crystal, space group, case, functional, remark, result, experiment
zinc-blende ZnS, F-43m, -2% biaxial strain in the (111) plane, PBE, -, ε(0) 9.0, "unstrained ZnS (F-43m): static permittivity = 8 (polycrystal, hot-pressed, at 8.5-12 GHz)"
PdNiGe2, Pmn21, +3.6% biaxial strain in the (001) plane, PBE, -, atomic volume 15.7 Å³/atom, -
ScAlN2, P4/mmm, -, PBEsol, -, atomic volume 10.0 Å³/atom, -
CrNb2CN2, Imm2, -, LDA, -, net spin moment 0.27 μB/atom, -
hexagonal Mg2PBr, P-6m2, -, GLLB-SC, -, electron band mass 0.33 mₑ, -
tetragonal Y2CoIn8, P4/mmm, -, PBE, -, ΔEf -0.32 eV per atom, -
rhombohedral Zn2ZrTiO6, R-3, R-3 order with 100% unlike pairs, PBE, -, calculated energy gap 3.08 eV, -
Ga3NO3, P63/m, -1.2% biaxial strain in the (10-10) plane, PET-MAD-S 1.6 (machine-learned potential), -, strain energy per atom 2.527 meV atom⁻¹; half-trace of the in-plane stress tensor (compression negative) -2.597 GPa, -
orthorhombic HfVO4, Pmn2_1, -, PBEsol, -, volumetric mass density 7.333 g/cm3; average distance from each atom to its closest neighbor 1.925 Å; lattice parameter along the a axis 3.098 Å; lattice constant b 9.284 Å; lattice parameter c 4.621 Å; average Hf-site bond length (6 nearest neighbors) 2.061 Å, -
tetragonal Sr2MnFeO6, P4/mmm, +1.5% shear strain between [110] and [001], SevenNet-l3i5 (machine-learned potential), -, strain energy per atom 0.642 meV atom⁻¹; τ 1.153 GPa, -
rhombohedral bismuth ferrite, R3c, +0.5% biaxial strain in the (0001) plane, PBE, -, lattice parameter along the a axis 5.647 Å; lattice parameter c 13.96 Å; volumetric mass density 8.083 g/cm3; average distance from each atom to its closest neighbor 2.027 Å; shortest O–neighbor distance in the first coordination shell 1.958 Å; maximum distance from O to its first-shell neighbors 2.502 Å, "unstrained BiFeO3 (R3c): density = 8.4 g/cm³; unstrained BiFeO3 (rhombohedral, R3c): a = 5.563, c = 13.829 Å (ceramic, X-ray diffraction)"
NbWS2Se2, -, "sheet, +1.5% biaxial strain in its plane", r²SCAN+rVV10, -, vacuum work function 5.86 eV, -
monoclinic La2OSe2, P2_1/c, +0.8% biaxial strain in the (001) plane, PBEsol, -, strain energy per atom 1.120 meV atom⁻¹; half-trace of the in-plane stress tensor (compression negative) 0.980 GPa, -
monoclinic KScMg2F8, Cm, -, PBE, -, ΔEf -3.44 eV per atom, -
Sc3InN4, C2/m, +2.25% biaxial strain in the (001) plane, PBE, -, lowest optical-branch frequency at the BZ center (negative for an imaginary mode) 107.8 cm^-1; mean high-frequency relative permittivity 9.775; direction-averaged n(0) 3.127, -
orthorhombic ScPb2TaO6, Pmm2, +1% biaxial strain in the (001) plane, PBEsol, without LO-TO splitting, highest phonon wavenumber at q = 0 (without LO–TO splitting) 724 cm^-1, unstrained ScPb2TaO6 (Fm-3m): highest zone-centre phonon = 830 cm⁻¹ (Raman scattering)
trigonal MoWCrN3, P3m1, -, LDA (VWN), -, DOS within ~0.2 eV of EF 0.691 states/eV per atom, -
monoclinic ordered Sn0.5Ge0.5O2, P2_1/c, -, PBE, -, shortest Ge–neighbor distance in the first coordination shell 1.888 Å; maximum distance from Ge to its first-shell neighbors 1.987 Å, -
trigonal ordered In0.5Ga0.5N, P3m1, +2.4% shear strain between [0001] and [1-100], PBEsol, doubtful: the gap is so narrow that the bands may be inverted, electron band mass 0.05 mₑ, -
rhombohedral Sb, R-3m, -, PET-OMat-S (machine-learned potential), -, atomic volume 32.0 Å³/atom, "volume = 29.99 Å³/atom (78 K, diffraction)"
orthorhombic ordered Zr0.25Ti0.75O2, Immm, "+2% biaxial strain in the (001) plane, other dimensions held", r2SCAN, doubtful, electron band mass 1.11 mₑ, -
gray arsenic, -, -2.4% uniaxial strain along [1-100], SevenNet-l3i5+D3(BJ) (machine-learned potential), -, strain energy per atom 2.747 meV atom⁻¹; uniaxial stress (tension positive) -1.671 GPa, -
tetragonal HfZrSi2O8, I-4m2, at 6 GPa, r2SCAN, -, calculated minimum direct band gap 5.841 eV, -
trigonal Au2BiGaO4, P-3m1, -, GW (G₀W₀@PBE), -, calculated energy gap 1.13 eV, -